Lattice constant a: calculated and measured

### rutile SnO2 (P42/mnm)
| source | value | notes |
|---|---|---|
| r²SCANh | 4.743 Å | calculated |
| PBE | 4.829 Å | calculated |
| PBE0 | 4.753 Å | calculated |
| r²SCAN | 4.763 Å | calculated |
| LDA | 4.726 Å | calculated |
| B3LYP | 4.801 Å | calculated |
| rVV10 | 4.834 Å | calculated |
| HSE06 | 4.755 Å | calculated |
| lab | 4.72 Å | rutile type |
| lab | 4.74 Å | - |
| lab | 4.737 Å | tetragonal |

### TbRh2Ge2 (I4/mmm)
| source | value | notes |
|---|---|---|
| PBEsol | 4.085 Å | calculated |
| lab | 4.114 Å | diffraction |

### CuZnAs (F-43m)
| source | value | notes |
|---|---|---|
| r²SCAN | 5.76 Å | calculated |
| PBEsol | 5.814 Å | calculated |
| lab | 5.87 Å | C1 |

### α-Al2S3 (P61)
| source | value | notes |
|---|---|---|
| PBE | 6.625 Å | calculated |
| lab | 6.423 Å | single crystal, X-ray diffraction |

### chalcopyrite CuGaS2
| source | value | notes |
|---|---|---|
| PBE | 5.373 Å | calculated |
| LDA | 5.224 Å | calculated |
| r²SCAN | 5.32 Å | calculated |
| PBE0 | 5.358 Å | calculated |
| HSE06 | 5.365 Å | calculated |
| r²SCANh | 5.324 Å | calculated |
| PBEsol | 5.283 Å | calculated |
| rev-vdW-DF2 | 5.345 Å | calculated |
| lab | 5.36 Å | 298 K |

### YCo3B2 (P6/mmm)
| source | value | notes |
|---|---|---|
| r²SCAN+D4 | 5.017 Å | calculated |
| PBE | 5.006 Å | calculated |
| PBE+D3 | 4.963 Å | calculated |
| r²SCAN | 5 Å | calculated |
| LDA | 4.907 Å | calculated |
| PBEsol | 4.949 Å | calculated |
| RPBE | 5.041 Å | calculated |
| vdW-DF3-opt2 | 4.963 Å | calculated |
| lab | 5.042 Å | 298 K |
| lab | 5.033 Å | polycrystal, powder XRD |

### Ba2UNiO6 (Fm-3m)
| source | value | notes |
|---|---|---|
| PBEsol | 8.251 Å | calculated |
| lab | 8.336 Å | experimental value quoted from Galasso |

### antifluorite Rb2S
| source | value | notes |
|---|---|---|
| r²SCANh | 7.761 Å | calculated |
| AM05 | 7.766 Å | calculated |
| PBE | 7.833 Å | calculated |
| PBEsol | 7.676 Å | calculated |
| PBE0 | 7.777 Å | calculated |
| r²SCAN | 7.773 Å | calculated |
| LDA | 7.523 Å | calculated |
| HSE06 | 7.782 Å | calculated |
| lab | 7.65 Å | - |
| lab | 7.64 Å | CaF2 type (C1) |
| lab | 7.67 Å | C1 (fluorite type) |

### Cr5Si3 (I4/mcm)
| source | value | notes |
|---|---|---|
| PBEsol | 8.984 Å | calculated |
| PBE | 9.07 Å | calculated |
| vdW-DF2 | 9.211 Å | calculated |
| PBE0 | 9.608 Å | calculated |
| LDA | 8.913 Å | calculated |
| r²SCAN | 9.172 Å | calculated |
| PBE+D3 | 8.981 Å | calculated |
| HSE06 | 9.645 Å | calculated |
| lab | 9.19 Å | tI32 |

### YbRh6P4 (P3)
| source | value | notes |
|---|---|---|
| r²SCAN | 6.983 Å | calculated |
| lab | 6.971 Å | single crystal, single-crystal X-ray diffraction |

### RbH8AlN4 (P4/n)
| source | value | notes |
|---|---|---|
| PBEsol | 7.146 Å | calculated |
| lab | 7.406 Å | - |

### half-Heusler HoPdBi
| source | value | notes |
|---|---|---|
| PBEsol | 6.65 Å | calculated |
| lab | 6.61 Å | half-Heusler, MgAgAs-type, powder, X-ray diffraction |
| lab | 6.601 Å | 300 K, powder X-ray diffraction |
| lab | 6.613 Å | half-Heusler (MgAgAs-type), powder X-ray diffraction |